Compound  Symmetry  Method  Result  experiment
TbNiGe3  Cmmm  r2SCAN  plasma frequency 4.2 eV; r.m.s. band velocity at the Fermi level 0.70 ×10⁶ m/s; spin-summed density of states at the Fermi energy 0.24 per eV per atom; EPC constant λ 0.44; transport electron-phonon coupling constant 0.44; phonon energy ħω where cumulative λtr(ω) reaches λtr/2 13 meV  -
Zr3Al4C6  R-3m  r2SCAN  plasma frequency 2.5 eV; r.m.s. band velocity at the Fermi level 0.45 ×10⁶ m/s; spin-summed density of states at the Fermi energy 0.15 per eV per atom; EPC constant λ 0.22; transport electron-phonon coupling constant 0.27; phonon energy ħω where cumulative λtr(ω) reaches λtr/2 52 meV  -
Ta8W  I4/mmm  r2SCAN  Drude plasma frequency in the a direction 6.2 eV; ωp (E ∥ c) 8.1 eV  -
MnP-type ZrTe  Pnma  PBEsol with spin–orbit coupling  plasma frequency 2.2 eV; r.m.s. band velocity at the Fermi level 0.31 ×10⁶ m/s; spin-summed density of states at the Fermi energy 0.44 per eV per atom; EPC constant λ 0.29; transport electron-phonon coupling constant 0.30; phonon energy ħω where cumulative λtr(ω) reaches λtr/2 15 meV  -
BaNb7O9  P4/mmm  r2SCAN  plasma frequency 3.0 eV; r.m.s. band velocity at the Fermi level 0.46 ×10⁶ m/s; ħω_ln 28 meV; Allen–Dynes root-mean-square phonon frequency ω2 34 meV; electron-phonon coupling constant λ times mean square phonon energy 350 meV²; phonon energy ħω where cumulative λ(ω) reaches λ/2 26 meV  -
TiNbCu4  Immm  r2SCAN  plasma frequency 4.5 eV; r.m.s. band velocity at the Fermi level 0.50 ×10⁶ m/s; spin-summed density of states at the Fermi energy 0.41 per eV per atom; EPC constant λ 0.34; transport electron-phonon coupling constant 0.41; phonon energy ħω where cumulative λtr(ω) reaches λtr/2 20 meV  -
CsCl-type TmCd  Pm-3m  r2SCAN  plasma frequency 4.8 eV; r.m.s. band velocity at the Fermi level 0.58 ×10⁶ m/s; ħω_ln 9.6 meV; Allen–Dynes root-mean-square phonon frequency ω2 11 meV; electron-phonon coupling constant λ times mean square phonon energy 42 meV²; phonon energy ħω where cumulative λ(ω) reaches λ/2 11 meV  -
Cu7Ag  P4/mmm  r2SCAN  plasma frequency 8.7 eV; r.m.s. band velocity at the Fermi level 1.12 ×10⁶ m/s; ħω_ln 17 meV; Allen–Dynes root-mean-square phonon frequency ω2 19 meV; electron-phonon coupling constant λ times mean square phonon energy 51 meV²; phonon energy ħω where cumulative λ(ω) reaches λ/2 18 meV  -
PrRhIn  P-62m  r2SCAN  plasma frequency 3.4 eV; r.m.s. band velocity at the Fermi level 0.37 ×10⁶ m/s; spin-summed density of states at the Fermi energy 0.72 per eV per atom; EPC constant λ 0.65; transport electron-phonon coupling constant 0.71; phonon energy ħω where cumulative λtr(ω) reaches λtr/2 10 meV  -
YRhAl  Pnma  r2SCAN  plasma frequency 3.7 eV; r.m.s. band velocity at the Fermi level 0.41 ×10⁶ m/s; spin-summed density of states at the Fermi energy 0.60 per eV per atom; EPC constant λ 0.54; transport electron-phonon coupling constant 0.54; phonon energy ħω where cumulative λtr(ω) reaches λtr/2 14 meV  -
MAX-phase Ti2AlN  -  r2SCAN  plasma frequency 3.9 eV; r.m.s. band velocity at the Fermi level 0.41 ×10⁶ m/s; ħω_ln 36 meV; Allen–Dynes root-mean-square phonon frequency ω2 42 meV; electron-phonon coupling constant λ times mean square phonon energy 500 meV²; phonon energy ħω where cumulative λ(ω) reaches λ/2 35 meV  -
Zr2Pd3Cu  P4mm  r2SCAN  Drude plasma frequency in the a direction 4.3 eV; ωp (E ∥ c) 3.3 eV  -
Ni7Ge  Fm-3m  PBEsol  plasma frequency of the majority-spin carriers 2.6 eV; majority-spin density of states at the Fermi level 0.19 per eV per atom; majority-spin electron–phonon coupling constant λ 0.07; λtr (majority spin) 0.072; minority-spin plasma energy 2.8 eV; minority-spin DOS at EF 1.31 per eV per atom  -
Sc8C3N  R-3m  r2SCAN  Drude plasma frequency in the a direction 2.7 eV; ωp (E ∥ c) 1.1 eV  -
Ru7B3  P63mc  r2SCAN  plasma frequency 2.7 eV; r.m.s. band velocity at the Fermi level 0.18 ×10⁶ m/s; spin-summed density of states at the Fermi energy 0.95 per eV per atom; EPC constant λ 0.95; transport electron-phonon coupling constant 0.97; phonon energy ħω where cumulative λtr(ω) reaches λtr/2 18 meV  electron–phonon coupling constant = 0.48 (hexagonal Ru7B3, ceramic, by McMillan's formula, specific heat and Tc)
SrGaSi  P-6m2  r2SCAN  plasma frequency 4.1 eV; r.m.s. band velocity at the Fermi level 0.69 ×10⁶ m/s; spin-summed density of states at the Fermi energy 0.33 per eV per atom; EPC constant λ 3.78; transport electron-phonon coupling constant 3.42; phonon energy ħω where cumulative λtr(ω) reaches λtr/2 2.1 meV  -